First-principles data

| Crystal | Space group | System | experimental value | Method | Remark | Result |
|---|---|---|---|---|---|---|
| V₂MoO₈ | - | free-standing 2D crystal, -0.5% uniaxial strain along the shortest lattice vector | - | PBEsol | - | electron effective mass 0.91 m_e |
| Sn₂Ge₂SeTe₃ | #8 | -1.6% uniaxial strain parallel to [001] | - | PBE | - | energy relative to the unstrained cell 0.797 meV/atom; uniaxial stress, positive in tension -0.551 GPa |
| NiAs-type TiAs | P63/mmc | - | - | PBEsol | - | lowest optical phonon at the zone centre (negative if imaginary) 189.6 cm⁻¹ |
| NbAs₂ (niobium diarsenide) | #12 | C2 before optimization | band gap = 0 eV (a metal, no gap) | r²SCAN | - | calculated band gap 0.00 eV |
| β-Y2Si2O7 | C2/m | +2% uniaxial strain along [001] | Y2Si2O7 (C2/m): a = 6.9, b = 8.98, c = 4.72 Å (on the paper's own axes); unstrained Y2Si2O7 (β, C2/m): density = 4.02 g/cm³ (theoretical (X-ray) density) | r²SCAN | - | lattice constant a 6.852 Å; lattice constant b 8.917 Å; lattice constant c 4.830 Å; density 3.979 g/cm³; mean distance to the nearest neighbour 1.743 Å; shortest distance from O to its first shell of neighbours 1.626 Å |
| FePtNi₂ | #25 | -0.75% uniaxial strain parallel to [100] | - | PBEsol | - | magnetic moment 1.17 μB/atom |
| ZrVP | #62 | -1.5% biaxial strain parallel to (100), zero out-of-plane strain | - | PBE | - | calculated band gap 0.00 eV |
| In3Ga2N5 | Cm | - | - | PBEsol | - | shortest distance from In to its first shell of neighbours 2.133 Å; longest distance from In to its first shell of neighbours 2.176 Å |
| rock-salt germanium telluride | - | - | volume = 26.81 Å³/atom (diffraction) | r²SCAN | - | volume 26.6 Å³/atom |
| NiAg | #194 | - | - | EAM (force field) | - | shear modulus (Hill average) 33.45 GPa; Young's modulus (Hill average) 91.89 GPa; elastic constant C11 177.6 GPa; elastic constant C12 112.1 GPa; elastic constant C13 85.96 GPa; elastic constant C33 170.9 GPa |
| 21R-silicon carbide | #160 | - | SiC (phase not stated): formation enthalpy = -65.3 kJ/mol (298 K) | PBEsol | doubtful: it includes the strain energy of another functional's geometry | formation energy -0.27 eV/atom |
| MoReS6 | P4/m | - | - | PBEsol | - | volume 20.2 Å³/atom |
| CoCuAl₂ | #123 | +1.5% uniaxial strain parallel to [001] | - | PBE | - | density of states within about 0.2 eV of the Fermi level 0.379 states/eV per atom; mean Fermi velocity 5.540 10⁵ m/s; spin polarisation near the Fermi level 3.58 %; largest spin moment on one atom 0.489 μB; energy relative to the unstrained cell 0.618 meV/atom; uniaxial stress, positive in tension 0.981 GPa |
| CdPbSe₂ | #99 | - | - | MACE-MPA-0 (machine-learned potential) | doubtful: it includes the strain energy of another functional's geometry | formation energy -0.33 eV/atom |
| GeSi₃O₈ | #12 | - | - | PBE | - | calculated smallest direct gap 3.549 eV |
| Mg2SnSe6O | - | sheet | - | HSE06@PBE | - | calculated smallest direct gap 2.530 eV |
| PbSnNCl | #160 | - | - | PW91 | - | density of states within about 0.2 eV of the Fermi level 0.191 states/eV per atom |
| zincite (zinc oxide) | - | - | bulk modulus = 143.5 GPa (zincite, single crystal, 298 K, adiabatic) | MACE-MPA-0+D3(BJ) (machine-learned potential) | - | bulk modulus 141 GPa |
| HfZrRe₂Si₂ | #6 | - | - | PBE | - | formation energy -0.77 eV/atom |
| FeCoNi | #107 | under 16 GPa | - | r²SCAN | - | density of states at the Fermi level 0.919 states/eV per atom; mean Fermi velocity 2.980 10⁵ m/s; spin polarisation near the Fermi level -72.55 %; largest spin moment on one atom 2.787 μB |
| Ru₂Rh₃Co₃ | #156 | (0001) plane strained biaxially by +3% | - | PBEsol | doubtful | energy relative to the unstrained cell 35.85 meV/atom |
| In₃Al₄P₃As₄ | #160 | -1.6% uniaxial strain parallel to [0001] | - | r²SCAN | - | volume 23.8 Å³/atom |
| half-Heusler AuMnSn | - | - | ordered moment = 3.8 μB (for Mn) | PBEsol | - | density of states within about 0.2 eV of the Fermi level 0.294 states/eV per atom; mean Fermi velocity 8.226 10⁵ m/s; spin polarisation near the Fermi level 31.95 %; largest spin moment on one atom 4.022 μB |
| HfSnS₄ | - | free-standing 2D crystal | - | HSE06 | - | ionization potential 7.27 eV |
| Pt₄AgCuIn₂ | #123 | - | - | r²SCAN | doubtful: it includes the strain energy of another functional's geometry | formation energy -0.38 eV/atom |
| ZnN₂H₄Te | #4 | - | volume = 13.15 Å³/atom (293 K, diffraction) | r²SCAN | - | volume 13.3 Å³/atom |
| SnPbHf2O6 | Amm2 | -1% biaxial strain in the (010) plane | - | GLLB-SC | - | calculated band gap 4.11 eV |
| Fe₅Co₄Pd | #123 | - | - | MACE-MPA-0 (machine-learned potential) | - | volume 12.2 Å³/atom |
| LaIn2N3 | P-3m1 | - | - | r²SCAN+rVV10+SOC | - | elastic constant C33 285.2 GPa; elastic constant C44 67.36 GPa |
| Ag3Sn | P-6m2 | at 10 GPa | - | PBE+D3 | - | density of states within about 0.2 eV of the Fermi level 0.254 states/eV per atom; mean Fermi velocity 12.88 10⁵ m/s |
| Nb₃MoS₈ | #25 | +2% uniaxial strain parallel to [001] | - | r²SCAN+rVV10 | doubtful | density of states within about 0.4 eV of the Fermi level 0.544 states/eV per atom |
| beta-lithium gallate | - | - | band gap = 5.2 eV | PBE0@PBE | - | calculated band gap 5.58 eV |